Compound	Symmetry	Case	Functional	Result	experiment
SiC	Cmc21	B substituting for C (site 1 of 2), under +2% of biaxial strain in the (11-20) plane, 1 in 16	GFN1-xTB (tight binding)	calculated largest energy gap near the Fermi level 1.803 eV; calculated ε(lowest unoccupied) − ε(highest occupied) 0.000 eV	undoped SiC (α (wurtzite), P63mc): band gap 3.3 eV (indirect)
SiO2	C2	-	HSE06@PBE	calculated largest energy gap near the Fermi level 7.463 eV; calculated ε(lowest unoccupied) − ε(highest occupied) 7.463 eV	SiO2 (amorphous, fused silica): band gap 9.0 eV (298 K)
Mg3CaO8	R-3, #148	Sr_Mg, on 1 of 12 sublattice sites	PBE0@PBE	calculated largest energy gap near the Fermi level 6.591 eV; calculated ε(lowest unoccupied) − ε(highest occupied) 6.591 eV	-
SnC3O8	C2, #5	Al_C (site 1 of 2), on 1 of 6 sublattice sites	DFT-PBEsol	calculated largest energy gap near the Fermi level 1.867 eV; calculated ε(lowest unoccupied) − ε(highest occupied) 0.564 eV	-
Al5Ga3N8	Cm, #8	-	LAK	calculated largest energy gap near the Fermi level 4.147 eV; calculated ε(lowest unoccupied) − ε(highest occupied) 4.147 eV	-
cadmium metastannate	C2/m, #12	Sn_Cd×, calculated in a cell of 30 atoms	DFT-PBE	calculated largest energy gap near the Fermi level 0.620 eV; calculated ε(lowest unoccupied) − ε(highest occupied) 0.620 eV	undoped CdSnO3 (Pnma): optical gap 3.0 eV (at an unstated temperature)
GaB2AsSb2	Cm, #8	B_Ga×, calculated in a cell of 30 atoms	HSE06@PBE	calculated largest energy gap near the Fermi level 1.099 eV; calculated ε(lowest unoccupied) − ε(highest occupied) 1.099 eV	-
ZnSnSe2	R3m, #160	-	PBE+D3(BJ)	calculated largest energy gap near the Fermi level 0.485 eV; calculated ε(lowest unoccupied) − ε(highest occupied) 0.485 eV	-
alpha-molybdenum ditelluride	-	-	r2SCAN+rVV10	calculated largest energy gap near the Fermi level 0.868 eV; calculated ε(lowest unoccupied) − ε(highest occupied) 0.868 eV	band gap 0.83 eV (2H hexagonal)
Bi3SbTe6	Cm	neutral Te vacancy (site 4 of 6), 30-atom cell	PBE+D3(BJ)	calculated largest energy gap near the Fermi level 0.370 eV; calculated ε(lowest unoccupied) − ε(highest occupied) 0.370 eV	-
half-Heusler PtScSb	-	V_Pt×, calculated in a cell of 24 atoms	WC	calculated largest energy gap near the Fermi level 0.246 eV; calculated ε(lowest unoccupied) − ε(highest occupied) 0.246 eV	-
HZO	P2_1/m, #11	N_O (site 4 of 4), dopant: N, 12.5%	PBE0@PBE	calculated largest energy gap near the Fermi level 2.802 eV; calculated ε(lowest unoccupied) − ε(highest occupied) 2.448 eV; net spin magnetic moment per cell 1 Bohr magnetons; largest local magnetic moment (spin contribution) 0.220 Bohr magnetons	-
Ga2CdGeN4	I-4, #82	-	DFT-PBEsol	calculated largest energy gap near the Fermi level 0.906 eV; calculated ε(lowest unoccupied) − ε(highest occupied) 0.906 eV	-
SnGeS4	-	neutral Sn vacancy in a sheet, 24-atom cell	HSE06@PBE	calculated largest energy gap near the Fermi level 2.257 eV; calculated ε(lowest unoccupied) − ε(highest occupied) 2.257 eV	-
Ga3In2P2As3	Cm, #8	V_Ga× (next to 2 As and 2 P), calculated in a cell of 30 atoms	DFT-PBEsol	calculated largest energy gap near the Fermi level 0.407 eV; calculated ε(lowest unoccupied) − ε(highest occupied) 0.000 eV	-
Al2Ga4P5As	Pmm2, #25	Cd_Ga (site 1 of 4), dopant: Cd, 6.25%	DFT-PBEsol	calculated largest energy gap near the Fermi level 1.219 eV; calculated ε(lowest unoccupied) − ε(highest occupied) 0.000 eV	-
Al3GaMg2O8	Cm, #8	V_O× (site 2 of 8), calculated in a cell of 28 atoms	PBE0@PBE	calculated largest energy gap near the Fermi level 4.489 eV; calculated ε(lowest unoccupied) − ε(highest occupied) 4.489 eV	-
GeSi2N4	Cc, #9	Si_Ge×, calculated in a cell of 28 atoms	SCAN	calculated largest energy gap near the Fermi level 3.738 eV; calculated ε(lowest unoccupied) − ε(highest occupied) 3.738 eV	-
beta-H2NiO2	-	biaxially strained by +0.75% in the (0001) plane	SCAN	calculated largest energy gap near the Fermi level 2.795 eV; calculated ε(lowest unoccupied) − ε(highest occupied) 2.795 eV	unstrained H2NiO2 (P-3m1): band gap 3.5 eV (powder, UV-Vis diffuse reflectance edge)
Sn2GeSiO8	C2, #5	-	DFT-PBE	calculated largest energy gap near the Fermi level 2.660 eV; calculated ε(lowest unoccupied) − ε(highest occupied) 2.660 eV	-
perovskite KMgF3	Pm-3m	neutral K vacancy, 40-atom cell	r2SCAN+rVV10	calculated largest energy gap near the Fermi level 8.274 eV; calculated ε(lowest unoccupied) − ε(highest occupied) 0.000 eV	-
Hf3ZrSe8	P2/m	S substituting for Se (site 2 of 4), 1 in 16	HSE06@PBE	calculated largest energy gap near the Fermi level 1.262 eV; calculated ε(lowest unoccupied) − ε(highest occupied) 1.262 eV	-
α-Ga4GeO8	C2/m	neutral O vacancy (next to 2 Ga and 1 Ge), 26-atom cell	PBEsol+D3(BJ)	calculated largest energy gap near the Fermi level 0.854 eV; calculated ε(lowest unoccupied) − ε(highest occupied) 0.854 eV	-
Cu3PSe4	Pmn21	neutral P vacancy, 32-atom cell	mBJ	calculated largest energy gap near the Fermi level 0.303 eV; calculated ε(lowest unoccupied) − ε(highest occupied) 0.000 eV	undoped Cu3PSe4 (Pmn21): band gap 1.4 eV (powder, 295 K, diffuse reflectance)
SnSi5C6	P3m1, #156	V_Si× (site 3 of 5), calculated in a cell of 48 atoms	DFT-PBEsol	calculated largest energy gap near the Fermi level 0.541 eV; calculated ε(lowest unoccupied) − ε(highest occupied) 0.000 eV	-
AlInP2	P-4m2, #115	-	DFT-PBE	calculated largest energy gap near the Fermi level 1.571 eV; calculated ε(lowest unoccupied) − ε(highest occupied) 1.571 eV	Al0.5In0.5P (alloy, F-43m): smallest direct gap 2.69 eV (film, 5 K)
Sn2SeO3	R-3m, #166	As_Se, on 1 of 4 sublattice sites	DFT-HSE06	calculated largest energy gap near the Fermi level 0.861 eV; calculated ε(lowest unoccupied) − ε(highest occupied) 0.689 eV; net spin magnetic moment per cell 1 Bohr magnetons; largest local magnetic moment (spin contribution) 0.333 Bohr magnetons	-
GaInCu2O4	Pmma, #51	V_Cu× (site 2 of 2), calculated in a cell of 32 atoms	DFT-HSE06	calculated largest energy gap near the Fermi level 1.518 eV; calculated ε(lowest unoccupied) − ε(highest occupied) 0.000 eV	-
Al3YO6	C2/m, #12	V_O× (next to 3 Al), calculated in a cell of 30 atoms	DFT (LDA)	calculated largest energy gap near the Fermi level 2.067 eV; calculated ε(lowest unoccupied) − ε(highest occupied) 2.067 eV	-
chalcopyrite-type ZGP	-	-	DFT-PBE	calculated largest energy gap near the Fermi level 1.144 eV; calculated ε(lowest unoccupied) − ε(highest occupied) 1.144 eV	band gap 2.2 eV (chalcopyrite, 0 K, direct)
InGaSeTe	-	neutral Se-on-Te antisite in a sheet, 36-atom cell	DFT-PBE	calculated largest energy gap near the Fermi level 0.582 eV; calculated ε(lowest unoccupied) − ε(highest occupied) 0.582 eV	-
Mn2ZrSnO6	R3	Sb substituting for Sn, 1 in 4	DFT-PBEsol	calculated largest energy gap near the Fermi level 0.615 eV; calculated ε(lowest unoccupied) − ε(highest occupied) 0.000 eV	-